At the DFT-PBE level, Pd₅IrGeSi₂ [Amm2] shows a volume of 14.9 Å³/atom.
At the DFT-PBEsol level, ScMoGa₂ [Pmm2] shows a lattice constant a of 2.858 Å, a lattice constant b of 4.492 Å, a lattice constant c of 5.218 Å, a density of 6.949 g/cm³, a mean distance to the nearest neighbour of 2.768 Å and a shortest distance from Ga to its first shell of neighbours of 2.720 Å.
At the revPBE level, PtNi₃Si₄ [Pm] (-1.5% biaxial strain in the (001) plane) shows a density of states within about 0.2 eV of the Fermi level of 0.317 states/eV per atom, an energy relative to the unstrained cell of 5.549 meV/atom and a mean in-plane stress, positive in tension of -4.403 GPa.
According to GFN1-xTB (tight binding), WMo₃S₈ [Imm2] (remark: doubtful: it relaxed to a cell whose proportions differ from the given one's by over 8%) has a hole mass (harmonic mean over directions) of 0.952 m_e, a shear modulus (Hill average) of 27.93 GPa and a Young's modulus (Hill average) of 71.82 GPa.
When BPO4 (P3121) is measured, the volume is 9.48 Å³/atom (diffraction). According to DFT-PBE, quartz-type BPO4 [P3121] has a volume of 10.0 Å³/atom.
According to r²SCAN+D3(BJ), Ti₂CS₂ [I4/mmm] has an energy of formation of -0.95 eV/atom.
At the GFN1-xTB (tight binding) level, InGaN₂ [Cm] (-1.5% biaxial strain in the (010) plane) shows an energy relative to the unstrained cell of 3.427 meV/atom and a mean in-plane stress, positive in tension of -2.470 GPa.
According to DFT-r2SCAN, LaTaO₄ [P2/c] (+1% uniaxial strain along [001]) has a lowest optical phonon at the zone centre (negative if imaginary) of 100.8 cm⁻¹.
According to DFT-PBE, In₂ZrN₂S₂ [P6̄m2] (remark: without LO-TO splitting) has a top optical phonon of 582 cm-1.
At the DFT-r2SCAN level, Sc3AlN4 [Pmmm] (+1.5% biaxial strain in the (100) plane, other dimensions held) (remark: without LO-TO splitting) shows a top optical phonon of 682 cm-1.
At the PET-OMat-S (machine-learned potential) level, ScMn₂Sb₂ [P3̄m1] (remark: without LO-TO splitting) shows a top optical phonon of 208 cm-1.
According to DFT (LDA), ZrCd2 [I4/mmm] (-3% biaxial strain in the (001) plane) has a density of states within about 0.2 eV of the Fermi level of 0.653 states/eV per atom and a mean Fermi velocity of 5.679 10⁵ m/s.
According to PET-MAD-S 1.6 (machine-learned potential), CdHgS₂ [P4/mmm] (on the lattice of MgHgS2) has an elastic constant C44 of 29.98 GPa.
At the DFT-r2SCAN level, Si2GeP4 [P21/m] (+3% uniaxial strain along [001]) shows a volume of 22.3 Å³/atom.
According to DFT-PBEsol, LaAl2Ge2 [P-3m1] has a density of states within about 0.2 eV of the Fermi level of 0.365 states/eV per atom.
At the B3LYP level, AlB3N2P2 [R3m] shows a calculated band gap of 2.34 eV.
According to PBE+D3(BJ), AuGaO2 [P4mm] has a density of states within about 0.2 eV of the Fermi level of 0.330 states/eV per atom and a mean Fermi velocity of 2.226 10⁵ m/s.
According to r²SCAN+D3(BJ), AlPS4 [I222] has an energy of formation of -0.75 eV/atom.
At the DFT-PBE level, Zn2SSe [P3m1] shows a calculated smallest direct gap of 1.369 eV.
At the PET-MAD-S 1.6 (machine-learned potential) level, HfNbC₂ [P4/mmm] (+1.6% biaxial strain in the (100) plane, other dimensions held) shows an energy relative to the unstrained cell of 11.20 meV/atom and a mean in-plane stress, positive in tension of 9.200 GPa.
According to PET-OMat-S (machine-learned potential), YBi₂Pb [P4/mmm] (remark: without LO-TO splitting) has a top optical phonon of 93 cm-1.
According to PBE+D3(BJ), CdI2-type HfS₂ (-1% uniaxial strain along [11-20]) has an energy relative to the unstrained cell of 1.015 meV/atom and a uniaxial stress, positive in tension of -1.437 GPa.
At the DFT-PBE level, Ba₃CdP₂O [P4/mmm] shows a calculated smallest direct gap of 0.593 eV.
At the PBE+U level, Cu2ScGaO4 [P-3m1] shows a mean electron mass of 0.41 m_e.
At the PET-OMat-S (machine-learned potential) level, WC-type NbN [P6̄m2] (-0.8% biaxial strain in the (10-10) plane) (remark: without LO-TO splitting) shows a top optical phonon of 548 cm-1.
At the DFT-PBE level, a freestanding sheet of Sb₂Se₂Te (remark: without LO-TO splitting) shows a top optical phonon of 190 cm-1.
According to HSE06@PBE, SnSi₂O₆ [C222] has a calculated smallest direct gap of 5.000 eV.
According to LDA (VWN), La₂RuAlO₆ [R3̄] (-1.5% uniaxial strain along [0001], other dimensions held) has a net moment of 0.09 μB/atom.
According to PBE0@PBE, K₂Te [Fm3̄m] (+0.5% biaxial strain in the (110) plane) has a calculated band gap of 3.51 eV.
According to HSE06@PBE, Zn₂As₂O₇ [C2/m] (+2.4% biaxial strain in the (010) plane) has a calculated smallest direct gap of 3.854 eV.
At the DFT-r2SCAN level, RbCuO [I4/mmm] (started as I4/mmm) shows an energy of formation of -1.08 eV/atom.
At the MACE-MPA-0 (machine-learned potential) level, NaLiNb₂O₆ [R32] shows a volume of 11.8 Å³/atom.